DFT results

## scheelite hafnium germanate
DFT (PBEsol) results
atomic volume: 10.3 Å³ per atom
measured: volume 10.34 Å³/atom (diffraction)

## Zr3Co2Cu3 in P-62m, hexagonal, -0.75% uniaxial strain parallel to [0001]
PET-MAD-S 1.6 (machine-learned potential) results
atomic volume: 15.5 Å³ per atom

## TaPtNi2 in P4/mmm, tetragonal
OFR2 results
atomic volume: 13.2 Å³ per atom

## TiMo2Cu in P4mm, tetragonal
vdW-DF3-opt2 results
atomic volume: 14.6 Å³ per atom